Calculations on Pt2Ni6GeSi7 [Pm] (under 5 GPa) with r2SCAN yield a mean atomic volume of 12.6 A^3/atom.
With PBEsol, we obtain for Al3PAs2 [P3m1] (under 4 GPa) a mean atomic volume of 21.1 A^3/atom.
Calculations on AuPb4 [Fd-3m] with PBEsol yield a mean atomic volume of 31.9 A^3/atom.
With r2SCAN, we obtain for cubic K3Bi [Fm-3m] a mean atomic volume of 39.8 A^3/atom. Measurements on K3Bi (P63/mmc) find a volume of 45.17 Å³/atom (diffraction).
With MACE-MPA-0 (machine-learned potential), we obtain for TlIn3SbBi3 [Amm2] a mean atomic volume of 31.0 A^3/atom.
Calculations on chalcopyrite MgSiAs2 with SevenNet-0 (machine-learned potential) yield a mean atomic volume of 24.1 A^3/atom.
Calculations on layered hexagonal ScN with PBEsol yield a mean atomic volume of 13.1 A^3/atom. Experiment gives ScN (Fm-3m) a volume of 11.46 Å³/atom (diffraction).
With PET-OMat-S (machine-learned potential), we obtain for CuCoPtNi [Pmmm] a mean atomic volume of 12.4 A^3/atom.
Calculations on Mg3Cd2O5 [I4/mmm] with PBE yield a mean atomic volume of 11.7 A^3/atom.
Calculations on LiSbSe2 [R-3m] with r2SCAN yield a mean atomic volume of 23.1 A^3/atom.
Calculations on 3C-SiC with MACE-MPA-0 (machine-learned potential) yield a mean atomic volume of 10.6 A^3/atom. Experiment gives it a volume of 10.35 Å³/atom (diffraction).
With PBEsol, we obtain for Ge2Sb2SeTe4 [Cm] a mean atomic volume of 29.2 A^3/atom.
With PET-OMat-S (machine-learned potential), we obtain for HfZrO4 [I4_1/a] a mean atomic volume of 11.4 A^3/atom.
With PET-OMAD-S (machine-learned potential), we obtain for HfTaN2 [P-6m2] a mean atomic volume of 10.9 A^3/atom.
With PET-OMat-S (machine-learned potential), we obtain for K3Na3Cu6As4 [Cm] (biaxially strained by -2.25% in the (001) plane) a mean atomic volume of 22.5 A^3/atom.
Calculations on HfSSe [P3m1] with rev-vdW-DF2 yield a mean atomic volume of 23.4 A^3/atom.
Calculations on PtZnSb2 [P-3m1] with SevenNet-0 (machine-learned potential) yield a mean atomic volume of 22.3 A^3/atom.
With r2SCAN, we obtain for ZrCrN2 [P4/mmm] (biaxially strained by +0.75% in the (001) plane) a mean atomic volume of 11.1 A^3/atom.
With PBE, we obtain for CdMnTe2 [Cm] a mean atomic volume of 33.9 A^3/atom.
With PET-OMAD-S+D3(BJ) (machine-learned potential), we obtain for Ga5AlN6 [Cm] a mean atomic volume of 11.0 A^3/atom.
Calculations on rhombohedral Sb [R-3m] with WC yield a mean atomic volume of 30.4 A^3/atom. In experiments on Sb (R-3m), the volume is 29.96 Å³/atom (4 K, diffraction).
Calculations on Cu2NiO4 [Imma] with PBE yield a mean atomic volume of 10.2 A^3/atom.
Calculations on ScZnAlO4 [R3m] (biaxially strained by -3% in the (0001) plane) with PBEsol yield a mean atomic volume of 10.4 A^3/atom.
Calculations on Mg2GeSiO6 [R3] with SevenNet-0 (machine-learned potential) yield a mean atomic volume of 9.6 A^3/atom.
With PBEsol, we obtain for WMoO6 [P21] (-1% biaxial strain in the (001) plane) a mean atomic volume of 13.9 A^3/atom.
With PBE, we obtain for FeAsI [Pmn2_1] a mean atomic volume of 20.4 A^3/atom.
With rigid-ion Morse (force field), we obtain for γ-LiAlO2 (biaxially strained by +1% in the (001) plane) a mean atomic volume of 10.1 A^3/atom. Experiment gives unstrained LiAlO2 (P41212) a volume of 10.52 Å³/atom (diffraction).
Calculations on Ba2SnPbO6 [P4/mmm] with MACE-MPA-0 (machine-learned potential) yield a mean atomic volume of 15.6 A^3/atom.
Calculations on Na2LiScCl6 [Fm-3m] with LDA yield a mean atomic volume of 22.3 A^3/atom.
With PET-MAD-S 1.6 (machine-learned potential), we obtain for PtInSn [F-43m] (+2.4% uniaxial strain parallel to [001]) a mean atomic volume of 22.2 A^3/atom.
Calculations on Li2AgAlN2 [Pmn2_1] with PET-MAD-S 1.6 (machine-learned potential) yield a mean atomic volume of 10.5 A^3/atom.
Calculations on MgCd2S3 [P6_3mc] (biaxially strained by +2% in the (10-10) plane) with LDA yield a mean atomic volume of 24.2 A^3/atom.